Calculated properties

PET-MAD-S 1.6 (machine-learned potential) predicts that Ir2Ni2Ge3Si (Pm, monoclinic) (+1.5% (010) biaxial strain) has a volume per atom of 14.5 Å³ per atom.

PBEsol gives Sr2MgTe3 (P-3m1, trigonal) (P3m1 configuration, 33% heteroatomic pairs) a volume per atom of 32.5 Å³ per atom.

r2SCAN gives Ba5AgZn4 (P4/mmm) a volume per atom of 33.9 Å³ per atom.

PET-OMat-S (machine-learned potential) predicts that Rh3Ni2Cu (P3m1, trigonal) has a volume per atom of 12.9 Å³ per atom.

r2SCAN predicts that TlCuSe (P63/mmc, hexagonal) has a volume per atom of 23.9 Å³ per atom.

r2SCAN gives Cu2Ni3Sn2 (C2/m, monoclinic) (+1.5% (001) biaxial strain) a volume per atom of 15.9 Å³ per atom.

PBEsol predicts that KFeO3 (R-3, rhombohedral) has a volume per atom of 13.0 Å³ per atom.

PET-OMat-S (machine-learned potential) gives ScCo2Al5 (I4/mmm, tetragonal) a volume per atom of 14.6 Å³ per atom.

r2SCAN predicts that CuSnNS (R-3m, rhombohedral) has a volume per atom of 14.9 Å³ per atom.

r2SCAN+D3(BJ) predicts that Sc2CI2 (P-3m1, trigonal) has a volume per atom of 23.1 Å³ per atom.

r2SCAN predicts that Pd2Cu13 (P-1) (+3% biaxial strain in the (001) plane) has a volume per atom of 12.2 Å³ per atom.

MACE-MPA-0 (machine-learned potential) gives Ba3Pb4 (Immm, orthorhombic) a volume per atom of 42.0 Å³ per atom.

PBEsol predicts that Ba4Ni (Fdd2, orthorhombic) has a volume per atom of 47.9 Å³ per atom.

r2SCAN+D3(BJ) predicts that SiP (C2/m, monoclinic) has a volume per atom of 20.4 Å³ per atom. Experiment gives SiP (Cmc21) a volume of 20.64 Å³/atom (293 K, diffraction).

PBEsol predicts that MnFe (R-3m) has a volume per atom of 10.1 Å³ per atom.

GFN1-xTB (tight binding) gives CaTi2O4 (Cmcm, orthorhombic) a volume per atom of 7.5 Å³ per atom. As measured, it has a volume of 10.87 Å³/atom (diffraction).

CHGNet 0.3.0 (machine-learned potential) predicts that orthorhombic ZnSnN2 (Pna21, orthorhombic) has a volume per atom of 13.9 Å³ per atom.

HSE06 gives Y2CoIr2Au (C2/m, monoclinic) a volume per atom of 18.1 Å³ per atom.

PET-OMAD-S (machine-learned potential) predicts that Li2Nb2Se3S (P3m1, trigonal) has a volume per atom of 17.1 Å³ per atom.

PBEsol predicts that Ni7AgIn4 (Imm2, orthorhombic) (under an applied pressure of 5 GPa) has a volume per atom of 13.7 Å³ per atom.

r2SCAN predicts that Cu2CdGeTe4 (I-4, tetragonal) has a volume per atom of 28.8 Å³ per atom.

PBEsol predicts that awaruite (Ni3Fe) has a volume per atom of 10.6 Å³ per atom. When it is measured, the volume is 11.14 Å³/atom (diffraction).

PBEsol predicts that Ru3Co2Si5 (R-3m, rhombohedral) has a volume per atom of 11.8 Å³ per atom.

PBEsol gives FePt5 (C2/m, monoclinic) (-1% (100) biaxial strain) a volume per atom of 14.5 Å³ per atom.

r2SCAN+rVV10 predicts that Au3TeO3F3 (R3, rhombohedral) has a volume per atom of 15.6 Å³ per atom.

PBEsol predicts that Mn4CoCu7Al4 (P-43m, cubic) has a volume per atom of 12.3 Å³ per atom.

HSE06 gives NaP3O4Br2 (Amm2) a volume per atom of 14.9 Å³ per atom.

PET-OMat-S (machine-learned potential) gives CoCu4Al7 (Cmm2, orthorhombic) (under an applied pressure of 16 GPa) a volume per atom of 12.7 Å³ per atom.

LDA predicts that C3H6N2S (P21/c) (at 1 GPa) has a volume per atom of 8.1 Å³ per atom. Experiment gives C3H6N2S (P21/c) at ambient pressure a volume of 9.55 Å³/atom (120 K, diffraction).

MS-PBEl gives Au6CdAs (Pmm2, orthorhombic) a volume per atom of 17.5 Å³ per atom.

r2SCAN gives NbZrInC (P-3m1, trigonal) a volume per atom of 17.1 Å³ per atom.

PBEsol predicts that Nb4GeC3 (P63/mmc, hexagonal) has a volume per atom of 12.5 Å³ per atom.